Crystal, Symmetry, System, lab value, Method, Remark, Theoretical band gap [eV]
BiMnO3, "R3, No. 146", -, "BiMnO3 (monoclinic distorted perovskite, C2/c): band gap 0.9 eV (powder, soft X-ray emission and absorption)", HSE, not the ground state, 1.34
Pb4Sn3Te7, "R3m, No. 160", -, -, HSE, -, 0.75
Y4CNS2, "P2/m, No. 10", "biaxial ε_∥ = +1.6%, (001) plane", -, HSE03, -, 0.00
SnSb2O6, C2/c, -2.4% biaxial strain in the (001) plane, -, MS2, -, 0.00